Simulation summary

formula, space group, system, experiment, theory, remark, result
CaRu3B2, P6/mmm, -, -, r²SCAN, the magnetic order is undecided, "maximum local magnetic moment 0.48 Bohr magnetons; volume magnetization μ_0M 0.25 T; magnitude of the spin polarization at the Fermi level 50 %; lowest energy among non-FM spin configurations, referenced to FM 2 meV per magnetic atom"
Nd2Al3Si, "P6/mmm, No. 191", -, -, r²SCAN, -, ΔE_f -0.63 eV atom⁻¹
Hf2Te3, R-3, -, -, vdW-DF-cx, -, computed bandgap energy 0.00 eV
Fe3Co4Si, "I4/mmm, No. 139", -, -, r²SCAN, -, negative of the reaction energy (−ΔE_r) with solid S 0.87 eV per S atom; first-step mass gain due to S uptake 29.7 %
ScFe4Al8, "I4/mmm, No. 139", -, "ordered moment 1.23 μB (single crystal, for Fe, 8 K, single-crystal neutron diffraction)", r²SCAN, -, "maximum local magnetic moment 1.92 Bohr magnetons; volume magnetization μ_0M 0.42 T; magnitude of the spin polarization at the Fermi level 44 %; lowest energy among non-FM spin configurations, referenced to FM 10 meV per magnetic atom"
Sb2(SeO3)2(SeO4), "C2/c, No. 15", (310) slab, -, r²SCAN, -, E_vac − E_VBM 6.90 eV
Cu6I5Br, "Cm, No. 8", -, -, HSE06, -, computed direct gap E_g^dir 2.56 eV; computed E_gap with SO coupling 2.36 eV
BiNi2ScO6, "R3, No. 146", -, -, r²SCAN, -, ΔE_f -1.76 eV atom⁻¹
LiMnIrH6, "F-43m, No. 216", -, -, the RPA on a reaction (on r²SCAN's orbitals), -, mean ΔE_RPA for complete H2 loss 0.53 eV per molecule
CsLi2Sb, "Fm-3m, No. 225", -, -, HSE06, -, computed direct gap E_g^dir 1.73 eV
Fe3Pd4Cu, P4/mmm, (100) surface, -, r²SCAN, -, E_surf 1.89 J m⁻²
SrAgTeF, P4/nmm, -, -, HSE06, -, computed direct gap E_g^dir 2.22 eV
orthorhombic perovskite CaZrO3(001) surface, -, -, -, r²SCAN, -, E_surf 1.31 J m⁻²
Fe8Co(110) surface, "I4/mmm, No. 139", -, -, r²SCAN, -, workfunction 4.87 eV
Na3Fe(BO3)2, P21/c, -, -, r²SCAN+U, -, total magnetic moment per atom 0.00 μB/atom
NaAsS2, "P2_1/c, No. 14", -, band gap 2.23 eV, HSE06, -, computed bandgap energy 2.07 eV